Calculated properties

* tetragonal Ba$_{2}$RuNbO$_{6}$ (P4/mmm, #123), +3% uniaxial strain along [110]: CHGNet 0.3.0 (machine-learned potential) volume 14.1 Å³/atom
* rhombohedral Si$_{2}$CSn (R3m, #160), at 8 GPa: rev-vdW-DF2 volume 15.5 Å³/atom
* hexagonal Mg$_{2}$TmMn$_{9}$ (P6$_{3}$/mmc, #194): PBE volume 14.3 Å³/atom
* orthorhombic Sn$_{4}$C$_{3}$Ge (Amm2, #38): PBE+D3 (remark: doubtful: it includes the strain energy of another functional's geometry) formation energy 0.81 eV/atom
* rock-salt BaS, +1.5% biaxial strain in the (001) plane: GW (G₀W₀@LDA) calculated band gap 3.57 eV; vs expt.: unstrained BaS (Fm-3m): band gap = 3.81 eV (an indirect gap, at an unstated temperature)
* orthorhombic VTaO$_{2}$Se$_{2}$ (Cmmm, #65): PBEsol density 7.600 g/cm³, mean distance to the nearest neighbour 2.167 Å, lattice constant a 6.578 Å, lattice constant b 8.828 Å, lattice constant c 3.174 Å, mean distance from the Ta site to its 4 nearest neighbours 2.023 Å
* HfSi5N8 (Pm), +3.6% biaxial strain in the (001) plane, other dimensions held: PBEsol hole mass (harmonic mean over directions) 1.127 m_e, energy relative to the unstrained cell 41.01 meV/atom, mean in-plane stress, positive in tension 15.17 GPa
* spinel CdAl$_{2}$O$_{4}$: PBEsol+D3(BJ) calculated band gap 2.71 eV
* monoclinic ordered Cs$_{0.5}$Rb$_{0.5}$Cl$_{4}$ (Pc, #7), +1.5% biaxial strain in the (100) plane: MACE-MPA-0 (machine-learned potential) energy relative to the unstrained cell 0.216 meV/atom, mean in-plane stress, positive in tension 0.059 GPa
* cinnabar HgTe, +1% biaxial strain in the (0001) plane, other dimensions held: r2SCAN lowest optical phonon at the zone centre (negative if imaginary) 21.27 cm⁻¹
* AlBNAs (P-6m2): r²SCAN+D3(BJ) (remark: doubtful) lowest optical phonon at the zone centre (negative if imaginary) -38.90 cm⁻¹
* monoclinic Sr$_{2}$ZrRuO$_{6}$ (C2/m, #12), -2.4% uniaxial strain along [001], other dimensions held: WC density of states within about 0.2 eV of the Fermi level 0.264 states/eV per atom, spin polarisation near the Fermi level -93.80 %, largest spin moment on one atom 1.310 μB
* trigonal In$_{2}$GaAs$_{2}$Sb (P$\bar{3}$m1, #164), -2.4% biaxial strain in the (0001) plane: MACE-MPA-0 (machine-learned potential) (remark: without LO-TO splitting) highest zone-center phonon frequency 133 cm-1
* cubic CuIn$_{2}$ (Fm$\bar{3}$m, #225): LDA density of states within about 0.2 eV of the Fermi level 0.322 states/eV per atom, mean Fermi velocity 12.95 10⁵ m/s
* tetragonal ordered KAgSe$_{0.5}$Te$_{0.5}$ (P4mm, #99), -1% biaxial strain in the (001) plane: PBEsol volume 26.8 Å³/atom
* cubic BaMgGe (F$\bar{4}$3m, #216): r2SCAN formation energy -0.39 eV/atom
* YTaO4 (Pmn21): PBEsol (remark: without LO-TO splitting) highest zone-center phonon frequency 953 cm-1; vs expt.: YTaO4 (M fergusonite (monoclinic)): highest zone-centre phonon = 825 cm⁻¹ (Raman-active modes only, Raman spectroscopy)
* Mo2Se3Te (P3m1), +2.4% biaxial strain in the (0001) plane: PBE+D3(BJ) lattice constant a 3.411 Å, lattice constant c 25.67 Å, density 7.144 g/cm³, mean distance to the nearest neighbour 2.579 Å, shortest distance from Te to its first shell of neighbours 2.713 Å, longest distance from Te to its first shell of neighbours 2.713 Å
* tetragonal HfNb$_{2}$N$_{3}$ (P4/mmm, #123), at 6 GPa: r2SCAN lattice constant a 3.120 Å, lattice constant c 13.31 Å, density 10.41 g/cm³, mean distance to the nearest neighbour 2.185 Å, shortest distance from Hf to its first shell of neighbours 2.193 Å, longest distance from Hf to its first shell of neighbours 2.225 Å
* orthorhombic HfVO$_{4}$ (Cmmm, #65), +1.5% biaxial strain in the (001) plane: PBEsol longest distance from V to its first shell of neighbours 1.958 Å, strain normal to the (001) plane -1.190 %
* cubic InB$_{3}$N$_{4}$ (P$\bar{4}$3m, #215): MACE-MPA-0 (machine-learned potential) formation energy -0.14 eV/atom
* orthorhombic PbFeCO$_{4}$ (Cmce, #64): r2SCAN net magnetic moment 0.00 μB/atom
* LiCuZr4Sb6 (I-42m), -1% uniaxial strain along [110]: vdW-DF-cx volume 22.3 Å³/atom
* monoclinic PtAg (Pm, #6): EAM (force field) volume 15.5 Å³/atom
* monoclinic MgCd$_{4}$ZnTe$_{6}$ (Cm, #8), -0.5% biaxial strain in the (001) plane: PBE hole mass (harmonic mean over directions) 0.199 m_e, energy relative to the unstrained cell 0.277 meV/atom, mean in-plane stress, positive in tension -0.254 GPa
* tetragonal PdNi$_{2}$Si$_{3}$ (P4mm, #99): LDA formation energy -0.53 eV/atom
* AgNiAsCl (R3m), +1.5% biaxial strain in the (0001) plane: PBEsol strain normal to the (0001) plane -1.096 %
* hexagonal ordered Sn$_{0.5}$Si$_{0.5}$C (P6$_{3}$mc, #186), -2.4% biaxial strain in the (0001) plane: r2SCAN lowest optical phonon at the zone centre (negative if imaginary) 85.43 cm⁻¹
* rhombohedral CrTiCN (R3m, #160), on the lattice of VTiCN: PBE density of states within about 0.2 eV of the Fermi level 0.716 states/eV per atom, mean Fermi velocity 2.373 10⁵ m/s, spin polarisation near the Fermi level 45.79 %, largest spin moment on one atom 1.670 μB
* rhombohedral B$_{4}$AlNSb$_{4}$ (R3m, #160): SevenNet-0 (machine-learned potential) bulk modulus 86 GPa
* trigonal HgZn$_{2}$SeTe$_{2}$ (P3m1, #156): Stillinger-Weber (force field) (remark: without LO-TO splitting) highest zone-center phonon frequency 293 cm-1
* monoclinic WMo$_{2}$VTe$_{8}$ (Pm, #6): PBE+D3(BJ) density of states within about 0.4 eV of the Fermi level 0.363 states/eV per atom